DFT results

HSE06 run on CoLaSi in I4_1md (remark: without LO-TO splitting) finished: top optical phonon = 317 cm⁻¹
rVV10 run on SnZr2S2Se4 in P3m1 finished: elastic constant C33 = 40.33 GPa, elastic constant C44 = 9.65 GPa, Poisson's ratio (Hill average) = 0.257
HSE06+D3 run on AgCOBr in Pmn2_1 finished: volume = 23.5 Å³ per atom
HSE06 run on Al2In3P2As3 in R3m, +1% biaxial strain parallel to (0001) (remark: without LO-TO splitting) finished: top optical phonon = 436 cm⁻¹
B3LYP run on TlKH2I4 in I422 finished: calculated band gap = 4.19 eV
HSE06 run on Pt in Fm-3m finished: calculated band gap = 0.00 eV [experiment: band gap 0 eV (a metal, no gap)]
GGA-PBEsol run on CdZn3SSe2Te in Pm finished: longitudinal speed of sound in a polycrystal = 4.084 km/s, transverse speed of sound in a polycrystal = 2.091 km/s, elastic Debye temperature = 240.8 K
r²SCAN run on 2H-SiC in P63mc, +4.5% shear strain between [1-100] and [11-20] finished: mean distance to the nearest neighbour = 1.868 Å, shortest distance from Si to its first shell of neighbours = 1.868 Å, longest distance from Si to its first shell of neighbours = 1.899 Å
AFQMC run on KHCl2 in R-3m finished: cohesive energy = 2.865 eV/atom
PET-MAD-S 1.6 (machine-learned potential) run on ThHfBr8 in I-4m2 finished: bulk modulus = 35 GPa
r²SCAN run on Rh2Al3 in I4/mmm finished: density of states within about 0.2 eV of the Fermi level = 0.553 states/eV per atom, Drude plasma energy (mean over directions) = 4.353 eV, Drude plasma energy (in the basal plane) = 4.990 eV, Drude plasma energy (along c) = 2.654 eV, resistivity times mean free path, ρλ (mean over directions) = 10.91 10⁻¹⁶ Ω m², resistivity times mean free path, ρλ (in the basal plane) = 8.323 10⁻¹⁶ Ω m²
GGA-PBEsol run on AlAu6Ta in P4/mmm finished: lowest optical phonon at the zone centre (negative if imaginary) = -50.41 cm⁻¹
GGA-PBEsol run on Zr3Sc in Pmm2 (remark: doubtful: the average over energy may be far from the value at the Fermi level itself, and can even change the other way) finished: density of states within about 0.2 eV of the Fermi level = 0.945 states/eV per atom, mean Fermi velocity = 2.533 10⁵ m/s
r²SCAN run on WRuIrCu in Pmmm finished: volume = 13.8 Å³ per atom
r²SCAN run on GaAlO2 in Imm2 finished: highest zone-centre vibration of the computed cell = 747.9 cm⁻¹
HSE06 run on ZnTiZr4 in P4/mmm (remark: doubtful: it includes the strain energy of another functional's geometry) finished: energy of formation = -0.02 eV per atom
PET-MAD-S 1.6 (machine-learned potential) run on Al6TaV in P4/mmm finished: lowest optical phonon at the zone centre (negative if imaginary) = 135.6 cm⁻¹
PET-OMAD-S (machine-learned potential) run on W2Ti2CN3 in Pmm2 (remark: without LO-TO splitting) finished: top optical phonon = 604 cm⁻¹
rigid-ion Morse (force field) run on Mg2GeO4 in Cmc21 finished: bulk modulus = 174 GPa [experiment: Mg2GeO4 (Pnma): bulk modulus 124.6 GPa (powder, synchrotron XRD in a diamond-anvil cell)]
GGA-PBEsol run on CoBaSiO6 in P312 (remark: not the ground state) finished: lowest optical phonon at the zone centre (negative if imaginary) = 94.90 cm⁻¹
GGA-PBEsol run on MgFr2H4 in I4/mmm finished: hole mass (harmonic mean over directions) = 0.820 m_e, shear modulus (Hill average) = 13.48 GPa, Young's modulus (Hill average) = 32.04 GPa, elastic constant C11 = 37.87 GPa, elastic constant C12 = 11.91 GPa
SCAN run on ZnAuSr2 in Amm2 finished: density of states within about 0.2 eV of the Fermi level = 0.627 states/eV per atom, mean Fermi velocity = 4.306 10⁵ m/s
GGA-PBEsol run on Mg4HgS2Se3 in R3m, +2.4% shear strain between [11-20] and [0001] finished: energy relative to the unstrained cell = 0.625 meV/atom, shear stress = 0.331 GPa
v2-sregTM run on In3Co2Ti3 in P-62m finished: density of states within about 0.2 eV of the Fermi level = 0.530 states/eV per atom
HSE06+D3 run on SnZrSSe3 in P3m1, pressurized to 0.5 GPa finished: calculated smallest direct gap = 1.709 eV
LDA run on PtTiS2Se2 in P-3m1 finished: bulk modulus = 62 GPa
r²SCAN run on CuMgSe2 in Cm finished: density of states within about 0.2 eV of the Fermi level = 0.594 states/eV per atom
r²SCAN run on chalcopyrite GaAgSe2, under uniaxial strain of +2.4% in the [110] direction (remark: without LO-TO splitting) finished: top optical phonon = 242 cm⁻¹ [experiment: unstrained GaAgSe2 (I-42d): highest zone-centre phonon 252 cm⁻¹ (by infrared spectroscopy)]
GGA-PBEsol run on BaLi2P2 in I4/mmm finished: shear modulus (Hill average) = 42.34 GPa, Young's modulus (Hill average) = 97.87 GPa, elastic constant C11 = 113.5 GPa, elastic constant C12 = 30.58 GPa, elastic constant C13 = 20.99 GPa, elastic constant C33 = 69.15 GPa
r2SCAN+D3(BJ) run on BaSrLu2Se6 in Cm finished: mean electronic relative permittivity = 5.882, long-wavelength refractive index (mean over directions) = 2.425
r2SCAN+rVV10 run on Th3Te3H3IBr2 in Cm finished: energy of formation = -1.44 eV per atom
HSE06 run on scheelite-type ZrSiO4, (001) plane strained biaxially by +2.4%, remaining dimensions unchanged finished: mean distance to the nearest neighbour = 1.755 Å, shortest distance from Si to its first shell of neighbours = 1.668 Å, longest distance from Si to its first shell of neighbours = 1.668 Å